Computed values

Experiment gives AgBr (Fm-3m) a bulk modulus of 40.6 GPa. When bromargyrite (silver bromide) is calculated with revPBE, the K0 is 30 GPa. In the lab, CaF2 (Fm-3m) shows a bulk modulus of 84 GPa. When fluorite calcium fluoride is calculated with LAK, the K0 is 94 GPa.